Calculated properties

PET-OMat-S (machine-learned potential) predicts that Y5Ge (C2/m) (remark: doubtful) has a formation energy of -0.2 eV atom⁻¹. r2SCAN+rVV10 gives GeSe (Pnma) (on the lattice of SnSe) a calculated band gap E_g of 1.3 eV. In experiments on unstrained GeSe (orthorhombic), the band gap is 1.2 eV (approximate value). GGA-PBEsol gives scheelite scandium vanadate (biaxial ε_∥ = +0.75%, (001) plane) (remark: without LO-TO splitting) a highest phonon wavenumber at q = 0 (without LO–TO splitting) of 815 cm^-1. As measured, unstrained ScVO4 (I41/a) has a highest zone-centre phonon of 826.1 cm⁻¹ (powder, Raman). r²SCAN predicts that Zr2InN (R-3m) has an average DOS within approximately ±0.2 eV of the Fermi level of 0.433 states/eV per atom and an avg. Fermi velocity v_F of 4.006 10⁵ m/s.